Within PBEsol, BaV4O9 (Pmmn) is found to have a ΔH_f of -2.61 eV/atom.
WO3 (P-421m) (-0.8% uniaxial strain along [001]) was studied in SOGGA11 (remark: doubtful), where its conduction-band effective mass equals 0.29 mₑ. In experiments on unstrained WO3 (P21/c), the electron mass is 0.9 m_e (298 K, approximate value).
Within MACE-MPA-0 (machine-learned potential), Y2MnRu2 (Immm) is found to have a Hill-averaged shear modulus G_H of 36.13 GPa, an E_VRH of 96.60 GPa, a Poisson's ratio (Hill) of 0.337, a v_L (polycrystal) of 4.532 km s⁻¹, a transverse sound velocity v_t of the polycrystalline aggregate of 2.249 km s⁻¹ and an elastic Debye temperature θ_D of 275.9 K.
NaNbO3 (sodium niobate) (Pm-3m) (pressure: 4 GPa) was studied in PBEsol, where its calculated band gap equals 1.66 eV. As measured, NaNbO3 (cubic, Pm-3m) at ambient pressure has an optical gap of 3.29 eV (powder, polymerised gel synthesis, UV-visible absorption).
MgHg2Se3 (P-3m1) was studied in LAK (remark: doubtful: it includes the strain energy of another functional's geometry), where its ΔH_f equals -0.27 eV/atom.
Within r2SCAN+D3(BJ), C12H4Br4O2 (P21/c) (pressure: 2 GPa) is found to have an atomic volume of 13.0 A^3/atom. Experiment gives C12H4Br4O2 (P21/c) at ambient pressure a volume of 14.55 Å³/atom (100 K, diffraction).
Within optB86b-vdW, MgPt4PdSb (P4/mmm) is found to have a mean density of states in a window of roughly ±0.2 eV centred on E_F of 0.379 states/eV per atom.
Within r2SCAN+rVV10, SnSb (tin antimonide) (R3m) is found to have a calculated band gap of 0.00 eV. Experiment gives SnSb (phase not stated) a band gap of 0 eV (a metal, no gap).
Within PBEsol, FeCo3Pt3 (Cm) (lattice fixed to that of FeCo3Ni3) is found to have a mean density of states in a window of roughly ±0.2 eV centred on E_F of 1.300 states/eV per atom, a spin polarization near E_F of 9.37 % and a highest spin magnetic moment among all atomic sites of 2.036 μ_B.
Within PET-OMat-S (machine-learned potential), K2AgBr7 (I4/mmm) is found to have an atomic volume of 37.6 A^3/atom.
Within PBEsol, Ni7Ag2 (P-62m) (remark: without LO-TO splitting) is found to have a highest-frequency Γ mode without LO–TO splitting of 292 cm^-1.
WRuCu (I4mm) was studied in OFR2, where its atomic volume equals 13.6 A^3/atom.
Within EV93, ZrTa3O6 (R-3) is found to have a direction-averaged hole mass m_h (harmonic mean) of 2.747 mₑ.
Fe6CN2 (P-31m) (at 10 GPa) was studied in PBEsol, where its relative volume variation equals -3.670 %.
ZnCN2 (zinc cyanamide) (I-42d) was studied in PBEsol (remark: without LO-TO splitting), where its highest-frequency Γ mode without LO–TO splitting equals 2116 cm^-1.
Within TM, CrMnSb2O8 (Cmmm) is found to have a calculated band gap of 0.00 eV.
Ag2HgGeSSe3 (Cm) was studied in HSE06, where its atomic volume equals 25.8 A^3/atom.
Within OFR2, NbSn (I4/mmm) (uniaxially strained by +1.6% along [001]) is found to have a mean density of states in a window of roughly ±0.2 eV centred on E_F of 0.747 states/eV per atom and a Fermi velocity averaged over the Fermi surface of 3.485 10⁵ m/s.
Within r2SCAN+rVV10, MgZr2Mo (P4/mmm) (uniaxially strained by +1.5% along [001]) is found to have an atomic volume of 20.6 A^3/atom.
fcc indium was studied in r2SCAN, where its density ρ equals 7.228 g/cm^3, its mean distance to the closest neighbouring atom equals 3.341 Å, its lattice parameter a equals 4.725 Å and its minimum distance from In to any other atom equals 3.341 Å. When In (face-centred tetragonal, I4/mmm) is measured, the density is 7.31 g/cm³ (293 K).
Mo2WCo5Ni4 (Pmm2) (pressure: 4 GPa) was studied in r2SCAN, where its calculated band gap equals 0.00 eV.
Within SevenNet-0 (machine-learned potential), Ag2GaBSe4 (Aem2) is found to have an atomic volume of 22.7 A^3/atom.
Within OFR2, AsSbSTe2 (Imm2) is found to have a mean density of states in a window of roughly ±0.2 eV centred on E_F of 0.596 states/eV per atom.
Within PBEsol, Mn2FePtNi2 (P4mm) is found to have a ΔH_f of -0.03 eV/atom.
Ca3W2N6 (I4/mmm) (+2% biaxial strain parallel to (001)) was studied in PET-OMat-S (machine-learned potential), where its ΔE vs. the undeformed cell equals 9.286 meV atom⁻¹ and its half-trace of the in-plane stress tensor (compression negative) equals 6.179 GPa.
CrNi3Al2 (Cmmm) was studied in SevenNet-0 (machine-learned potential), where its lowest zone-center optical phonon frequency (negative if imaginary) equals -80.67 cm^-1.
Within r2SCAN, VRuCoPt (Pmmm) is found to have a bulk modulus K of 287 GPa.
C26H17F2NO4 (P-1) (pressure: 2 GPa) was studied in r2SCAN+D3(BJ) (remark: without LO-TO splitting), where its highest-frequency Γ mode without LO–TO splitting equals 3274 cm^-1.
ordered Mg0.5Cd0.5S0.5Te0.5 (R3m) was studied in r2SCAN, where its lattice parameter a equals 4.335 Å, its length of lattice vector c equals 42.71 Å, its density ρ equals 4.249 g/cm^3 and its mean distance to the closest neighbouring atom equals 2.581 Å.
Within PBEsol, RbLiHfF6 (P312) (remark: without LO-TO splitting) is found to have a highest-frequency Γ mode without LO–TO splitting of 588 cm^-1.
UIr2Si2 (P4/nmm) was studied in MACE-MPA-0 (machine-learned potential) (remark: not the ground state), where its ΔH_f equals -0.79 eV/atom.
Within MACE-MPA-0 (machine-learned potential), CrRhNi2 (F222) (+1.2% biaxial strain parallel to (001)) is found to have an atomic volume of 12.2 A^3/atom.